Computed values

At the HSE06+D3(BJ) level, 3R-MoS2 [R3m, #160] (uniaxial [0001] strain of +1%) shows a calculated smallest direct gap of 2.181 eV.

According to mTASK, BaTiN2 [P4/nmm] (on the lattice of BaHfN2) has a calculated smallest direct gap of 1.786 eV.

At the PBEsol level, trigonal LaTiTaO6 [P-31c, #163] (-0.5% (0001) biaxial strain) (remark: without LO-TO splitting) shows a highest-frequency Γ mode without LO–TO splitting of 746 1/cm.

At the PBEsol level, Mo4Pt3Rh [Cmm2] shows a ΔHf of -0.35 eV/atom.

At the HSE06 level, hexagonal Al2CN2O2 [P63/mmc, #194] shows a calculated smallest direct gap of 4.957 eV.

At the GFN1-xTB (tight binding) level, beta-Cu2HgI4 [I-42m] shows a volume of 33.5 Å^3/atom. As measured, it has a volume of 32.45 Å³/atom (diffraction).

At the GAM level, ZnSe (uniaxial [111] strain of +1.5%) shows a volume of 25.1 Å^3/atom. In experiments on unstrained ZnSe (F-43m), the volume is 22.55 Å³/atom (diffraction).

At the GFN1-xTB (tight binding) level, trigonal V2TiSiC4 [P3m1, #156] (uniaxial [0001] strain of +2.25%) (remark: without LO-TO splitting) shows a highest-frequency Γ mode without LO–TO splitting of 749 1/cm.

At the HSEsol level, cubic Ti6ZnSi [Pm-3, #200] shows a mean density of states in a window of roughly ±0.2 eV centred on EF of 0.713 states/eV per atom, a G_VRH of 76.64 GPa, a modulus of elasticity (Hill average) of 194.0 GPa, an elastic stiffness constant C11 of 236.6 GPa, an elastic stiffness constant C12 of 88.41 GPa and an elastic stiffness constant C44 of 78.41 GPa.

At the PBEsol level, monoclinic ordered CaTiSn0.5Si0.5O5 [C2, #5] (+2.25% (010) biaxial strain) shows a calculated smallest direct gap of 2.736 eV.

At the PBEsol level, rhombohedral Ca2Ag3Au [R-3m, #166] (constrained to the Ca2Pd3Au lattice) shows a mean density of states in a window of roughly ±0.2 eV centred on EF of 0.587 states/eV per atom.

At the PBEsol level, zinc-blende BeO (-3% (001) biaxial strain) shows a lowest ω_opt(Γ) (< 0 if imaginary) of 751.4 1/cm, a mean clamped-ion dielectric constant of 3.131, an average lattice thermal conductivity at 300 K of 485.8 W/(m·K), a κL (⊥ c, 300 K) of 491.5 W/(m·K), a κph ∥ c at 300 K of 474.5 W/(m·K) and a direction-averaged lattice contribution to the thermal conductivity at 300 K with every element isotopically pure of 497.5 W/(m·K). Measurements on unstrained BeO (P63mc) find a thermal conductivity of 2.5 W/(cm K) (approximate). Measurements on unstrained BeO (alpha, P63mc) find an electronic permittivity of 3 (300 K, approximate). Measurements on unstrained BeO (bromellite, P63mc) find a thermal conductivity of 370 W/(m K) (in the basal plane).

According to MACE-MPA-0 (machine-learned potential), Sc3In3BN7 [R3m] has a volume of 11.4 Å^3/atom.

According to SevenNet-l3i5 (machine-learned potential), omega-WB2 has a lowest ω_opt(Γ) (< 0 if imaginary) of 56.19 1/cm.

At the r²SCAN+rVV10 level, ZrMnCoGe [F-43m] (-1.5% biaxial strain in the (001) plane) shows a calculated smallest direct gap of 0.442 eV.

At the G0W0+BSE level, trigonal NaLiTiF6 [P312, #149] shows a ground-state direct-exciton binding energy of 3.613 eV, a lowest optically allowed excitonic transition energy of 6.216 eV and a n at 589 nm including e–h interaction of 1.539.